When the (010) cobalt tetraboride surface (#58) (8.0 Å thick) is calculated with DFT-PBEsol, the density of states within about 0.2 eV of the Fermi level is 0.332 states/eV per atom.
When WMoSi4 (Cmmm) is calculated with DFT-PBEsol, the lowest optical phonon at the zone centre (negative if imaginary) is 174.8 cm⁻¹.
When the (101̄1) carbon surface (#148) (slab thickness 7.1 Å, H-passivated) is calculated with DFT-PBE, the ionization potential is 4.25 eV.
When Ag_Cu in chalcopyrite copper indium disulfide (#122) (1 out of 8) is calculated with DFT (LDA), the calculated widest gap near the Fermi level is 0.238 eV and the calculated gap between filled and empty levels is 0.238 eV. Experiment gives undoped CuInS2 (chalcopyrite, I-42d) a band gap of 1.53 eV (single crystal, 300 K, spectroscopic ellipsometry).
We ran r²SCAN+rVV10 on the (112̄0) Al1 B1 N2 surface (#156) (5.7 Å thick) (remark: doubtful: it includes the strain energy of another functional's geometry) and found that its surface energy is 1.00 J/m2.
When the (001) surface of rock-salt RbCl (Fm-3m) (16.4 Å film) is calculated with DFT-PBE, the ionization potential is 5.97 eV.
When a sheet of Hf2TiSnS8 (P2/m) (1 layer) is calculated with DFT (LDA), the electron affinity is 6.09 eV.
We ran DFT-PBE on the (010) Nb1 O5 Ta1 surface (#11) (3.9 Å thick) and found that its calculated band gap is 2.79 eV.
When HfZr2TiO8 (I-4) is calculated with DFT-r2SCAN, the formation energy is -3.63 eV/atom.
We ran SevenNet-0 (machine-learned potential) on the (110) nickel monoxide surface (#225) (7.3 Å thick) and found that its surface energy is 2.03 J/m2.
We ran BLYP on a (100) slab of lautite (CuAsS) (#62) (22.5 Å thick) and found that its electron affinity is 4.01 eV.
When an isolated sheet of 2H-tantalum(IV) sulfide (#194) (1L) is calculated with PBE+D3(BJ), the formation energy is -1.08 eV/atom.
We ran DFT (LDA) on alpha-germanium monoselenide (#62) and found that its calculated smallest direct gap is 0.822 eV. Experiment gives GeSe (Pnma) a smallest direct gap of 1.15 eV (single crystal, room-temperature absorption).
We ran DFT-PBE on ordered Na₀.₂₅Li₀.₇₅F (#221) and found that its mean electronic relative permittivity is 1.986, its long-wavelength refractive index (mean over directions) is 1.409 and its birefringence (extraordinary less ordinary index) is 0.000.
When Co1 Fe1 Ni1 Pt1 (#47) is calculated with PET-OMat-S (machine-learned potential), the formation energy is -0.15 eV/atom.
When an isolated sheet of As1 Br1 Sn2 (#31) (2-layer slab) is calculated with DFT-HSE06, the calculated smallest direct gap is 1.260 eV.